Computed values

- KBiS₂ (potassium bismuth sulfide) [P4/mmm, tetragonal], (110) surface plane, film 17.8 angstroms in thickness: DFT (PBEsol) (remark: doubtful: the gap is so narrow that the bands may be crossed or inverted) calculated Eg^dir 0.114 eV; vs measured: bulk KBiS2 (alloy, Fm-3m): band gap = 1.23 eV (diffuse reflectance)
- NbTaCN [P3m1, trigonal], neutral N interstitial, 36 atoms per supercell: DFT (PBEsol) maximum host-atom displacement 0.694 Å
- CuPt-ordered Ga2PAs [R3m], (11-20) surface, 7.8 Å film: PBE+D3(BJ) calculated Eg^dir 1.561 eV; vs measured: GaP0.5As0.5 (alloy, F-43m): smallest direct gap = 2.04 eV (polycrystal, 1e+17 carriers per cm³, 300 K, electroreflectance)
- ordered GaTe₀.₅Se₀.₅ [Cm, monoclinic], 2D slab, layer count 1: DFT (r2SCAN) (remark: doubtful) E_vac − E_CBM 3.7 eV
- rhombohedral Bi [R-3m], (11-20) surface, 11.5 Å film: SevenNet-0 (machine-learned potential) surface energy per unit area 0.2 J/m2; vs measured: Bi (phase not stated): mean surface energy = 0.5 J/m² (513 K)
- FeCoP [Pnma], (001) surface, 9.7 Å film: DFT (PBEsol) average nearest-neighbor distance 2.167 Å, slab thickness between the outermost nuclei 8.208 Å, smallest interatomic separation 2.112 Å
- Hg4SeS3 [P-43m], I substituting for S, 1 in 12: DFT (PBEsol) lattice constant a 6.016 Å, average distance from the dopant site to its 4 nearest neighbors 3.037 Å, volume change per atom 3.197 %
- Li2PtSb [F-43m], (110) surface, 18.0 Å film: DFT (PBE) calculated band gap Eg 0.0 eV
- Ga₂NAs [R3m, rhombohedral], (11-20) surface plane, film 7.2 angstroms in thickness: PET-MAD-S 1.6 (machine-learned potential) surface energy per unit area 0.3 J/m2
- AlGa₂NAs₂ [Imm2, orthorhombic], (100) surface plane, film 7.4 angstroms in thickness: MS2 (remark: doubtful: it includes the strain energy of another functional's geometry) surface energy per unit area 0.7 J/m2
- 4H-tin(IV) sulfide, 2D slab, layer count 1: PBE+D3 calculated band gap Eg 1.6 eV; vs measured: bulk SnS2 (4-layer polytype, P63mc): band gap = 2.22 eV (optical absorption)
- GeTi₂O₆ [C2, monoclinic], (001) surface plane, film 17.8 angstroms in thickness: DFT (PBE) ionisation energy 7.0 eV
- Bi3SbSe2Te4, neutral Te vacancy (next to 1 Bi and 2 Sb) in a sheet, 20-atom cell: PBE+D3(BJ) (remark: doubtful) ionisation energy 5.2 eV
- In₃PAs₂ [Imm2, orthorhombic], (010) surface plane, film 19.0 angstroms in thickness: PET-OMAD-S (machine-learned potential) surface energy per unit area 0.5 J/m2
- GaTeCl [Pnnm, orthorhombic], 2D slab, N = 3 layers: DFT (LDA) E_vac − E_CBM 4.4 eV
- ordered Mg₀.₅Zn₀.₅Cl₂ [C2/m, monoclinic]: DFT (LDA) lowest optical-branch frequency at the BZ center (negative for an imaginary mode) 96.42 cm⁻¹
- Bi₂Sb₂SeTe₅ [Pm, monoclinic], 2D slab, layer count 1: PBE+D3(BJ) (remark: doubtful) hole effective mass (harmonic mean over directions) 0.587 m₀
- Si2AsP [Cm]: PBE+D3(BJ) hole effective mass (harmonic mean over directions) 0.465 m₀
- W₂Ta [Fmmm, orthorhombic], neutral interstitial H, supercell size: 36 atoms, chemical potential limit: W-rich: PET-MAD-S 1.6 (machine-learned potential) formation energy 0.1 eV
- AlAs (aluminum arsenide), (110) surface plane, film 14.2 angstroms in thickness: DFT (PBE) ionisation energy 5.3 eV; vs measured: AlAs (F-43m): ionisation energy = 6 eV
- beta-silicon carbide, (110) surface plane, hydrogen-terminated film, 9.3 Å thick: PBEsol+D3(BJ) calculated band gap Eg 1.9 eV; vs measured: bulk SiC (3C, F-43m): band gap = 2.42 eV (indirect, cryogenic temperature)
- ordered WS₁.₅Se₀.₅ [P3m1, trigonal], neutral W-on-Se antisite defect, 24-atom cell, chemical potentials of the pure elements: DFT (PBE) (remark: doubtful: it includes the strain energy of another functional's geometry) formation energy 5.7 eV
- Ge2BiSbTe2Se3 [Cm]: MACE-MPA-0 (machine-learned potential) (remark: doubtful: the cell and its end members may not have kept one structure) formation energy referenced to the Cm phases of Ge₂BiSbTe₅ and Ge₂BiSbSe₅ 4.844 meV per atom
- CuRhCs₄C₄ [P-3m1, trigonal], (11-20) surface plane, film 11.2 angstroms in thickness: DFT (PBEsol) ionisation energy 2.1 eV